Simulation summary

## ordered Ni$_2$Ge$_{0.5}$Si$_{0.5}$, (010) slab, film thickness ~10 Å, plane indexed on the ordered lattice, Ti replacing the outermost Ge atoms
DFT (PBE) results
work function Φ: 2.79 eV

## La3Ni2B2N3 (I4/mmm), (100) surface, 7.4 Å film
DFT (PBE) results
work function Φ: 2.59 eV

## ordered CGe$_{0.5}$Si$_{2.5}$ (Cm, No. 8), (010) slab, slab thickness = 14.2 Å
DFT (PBE) results
work function Φ: 4.50 eV

## hcp Ag, (0001) slab, slab thickness = 9.6 Å
WC results
work function Φ: 4.62 eV
experiment: Ag (phase not stated): work function = 4.26 eV (relatively uncertain, photoemission)

## Ni$_2$ZnCu (Fm-3m, No. 225), (110) slab, slab thickness = 8.0 Å
DFT-LDA results
work function Φ: 5.10 eV

## PbSnSb$_2$ (R3m, No. 160), (11-20) slab, slab thickness = 8.3 Å
DFT (PBE) results
work function Φ: 3.69 eV

## HfZr (P-6m2), (11-20) surface, 6.3 Å film
AM05 results
work function Φ: 2.51 eV

## FeNiB$_2$ (Pmn2$_1$, No. 31), (010) slab, slab thickness = 10.2 Å
DFT (PBEsol) results
work function Φ: 4.55 eV

## NaOH, phosphorus on the oxygen site (PO) in a sheet, dopant: P, 25%
DFT-LDA results
remark: doubtful
work function Φ: 4.78 eV

## TaS$_2$ (R-3m, No. 166), two-dimensional structure, 3 ML
DFT-LDA results
work function Φ: 5.38 eV
experiment: TaS2 (P63/mmc): work function = 5.6 eV

## CsVAs$_2$Te$_7$ (C2, No. 5), (100) slab, slab thickness = 15.9 Å
DFT (PBE) results
work function Φ: 4.56 eV

## ordered W$_{0.5}$Mo$_{0.5}$ (Cmmm, No. 65), (100) slab, slab thickness = 9.4 Å
DFT (PBE) results
work function Φ: 3.38 eV

## NiAg (Pm-3m, No. 221), (110) slab, slab thickness = 12.7 Å
DFT (PBE) results
work function Φ: 4.52 eV

## ordered TaSe$_{1.25}$S$_{0.75}$, two-dimensional structure
HSEsol results
remark: doubtful: this k-mesh is coarse for a metal
work function Φ: 5.76 eV

## B32 LiCd, (111) slab, slab thickness = 15.3 Å
rSCAN results
work function Φ: 3.98 eV

## Ga$_6$SeS$_5$, zinc on the gallium site (ZnGa) (site 3 of 6) in a sheet, 1-in-18 replacement
DFT-LDA results
remark: doubtful
work function Φ: 5.93 eV